Computed values

Ca<sub>2</sub>HgO<sub>3</sub> (P-3m1); PBEsol+D3(BJ); m<sub>e</sub>* 0.36 m₀
B<sub>2</sub>O<sub>3</sub>-I; MACE-MPA-0+D3(BJ) (machine-learned potential); volume per atom 9.4 Å^3/atom [observed: volume = 9.05 Å³/atom (diffraction)]
MnOZr<sub>3</sub> (Cmcm); HSE06; computed electronic band gap 0.00 eV
Br<sub>2</sub>HIn (I4/mcm); LDA (remark: doubtful: it relaxed to a cell whose proportions differ from the given one's by over 8%); computed min. direct gap 0.317 eV